| compound | space group | system | lab value | theory | remark | theoretical E_gap [eV] |
|---|---|---|---|---|---|---|
| Ta4Cr | - | (100)-oriented slab, ~7 Å slab cut parallel to {210} of the cubic parent structure, with Hf occupying the outermost Ta sites | - | r2SCAN | - | 0.0 |
| rhombohedral Ca2AsI | #166 | (11-20)-oriented surface, film 6.5 angstroms in thickness | - | HISS+SOC | - | 1.4 |
| rhombohedral Sb3Te2 | #166 | - | - | r2SCAN+SOC | - | 0.0 |
| L21 YCu2In | - | (110)-oriented surface, film 6.9 angstroms in thickness | - | HISS | - | 0.0 |
| orthorhombic Fe3B4 | #71 | (010)-oriented surface, film 4.4 angstroms in thickness | - | PBEsol | - | 0.0 |
| tetragonal Zr2N2O | #139 | - | - | HSE06 | - | 2.7 |
| Ta2NbO6 | P42/mnm | (100) surface, 9.9 Å film | - | HSE06 | - | 0.9 |
| monoclinic Mo4ReS8Se2 | #8 | two-dimensional (2D) nanosheet, number of layers: 2 | - | TASK | - | 0.0 |
| rhombohedral CaScSe2 | #166 | (11-20)-oriented surface, film 3.9 angstroms in thickness | - | PBEsol | - | 0.0 |
| Cu2AlTeSe2 | Cmc21 | - | - | PBEsol | - | 0.0 |
| tetragonal BeHg3Te4 | #121 | (100)-oriented surface, film 12.6 angstroms in thickness | - | PBEsol | doubtful: the cells may differ in a second way, such as a distortion that only some of them made, so their differences needn't come from the stated change | 0.8 |
| HgZn2SSe2 | I-4m2 | - | - | AM05 | - | 0.6 |
| Ag8Ge | I4/mmm | - | - | HSE06 | - | 0.0 |
| monoclinic CoNi2 | #15 | - | - | GAM | - | 0.0 |
| tetragonal Mo2IrNiGe2 | #115 | (001)-oriented surface, film 18.9 angstroms in thickness | - | HSEsol | - | 0.0 |
| monoclinic HgPH3 | #11 | two-dimensional (2D) nanosheet, number of layers: 3 | - | vdW-DF-cx | - | 2.0 |
| hexagonal calcium zinc oxysulfide | #186 | (11-20)-oriented surface, film 3.7 angstroms in thickness | CaZnOS (P63mc): optical gap = 4.5 eV (the peak of the host exciton's band, not its onset, at 10 K, by luminescence excitation spectroscopy, on a powder) | HSEsol | - | 4.3 |
| rhombohedral Hf3SSe2Te3 | #146 | two-dimensional (2D) nanosheet, number of layers: 1 | - | LDA | - | 0.0 |
| Y2O3 | - | (001) film, about 13 Å thick, with Sc for the outermost Y | - | PBEsol | - | 3.2 |
| hexagonal CaAu3Zn3 | #176 | - | - | HSE06 | - | 0.0 |
| monoclinic Mn2CoO6 | #12 | two-dimensional (2D) nanosheet, number of layers: 2 | - | rVV10 | not the ground state | 0.0 |
| ZrNiBi | F-43m | - | - | SCAN+rVV10 | - | 0.0 |
| tetragonal NbPdZn2 | #123 | (110)-oriented surface, film 8.1 angstroms in thickness | - | HSE06 | - | 0.0 |
| cubic NbMnRuIr | #216 | (110)-oriented surface, film 8.7 angstroms in thickness | - | HSE06 | - | 0.0 |
| Sr2CaIn2As4 | C2/m | (110) surface, 8.1 Å film | - | HISS | - | 0.7 |
| BaAg2GaGe | P4/nmm | (100) surface, 4.5 Å film | - | HSE06 | - | 0.0 |
| tetragonal Hf2Cu2GeSiBi2 | #115 | - | - | r2SCAN | - | 0.0 |
| tetragonal Ni5Cu | #123 | (101)-oriented surface, film 7.2 angstroms in thickness | - | r2SCAN | - | 0.0 |
| Sr4Ni2AgAuAl8 | Cm | - | - | PBEsol | - | 0.0 |
| monoclinic barium carbide | #15 | (010)-oriented surface, film 4.7 angstroms in thickness | - | optB88-vdW | - | 2.7 |
| MgZrN2 | R-3m | - | - | r2SCAN | - | 1.4 |
| tetragonal ZrNi2Cu | #139 | (100)-oriented surface, film 7.6 angstroms in thickness | - | LDA | - | 0.0 |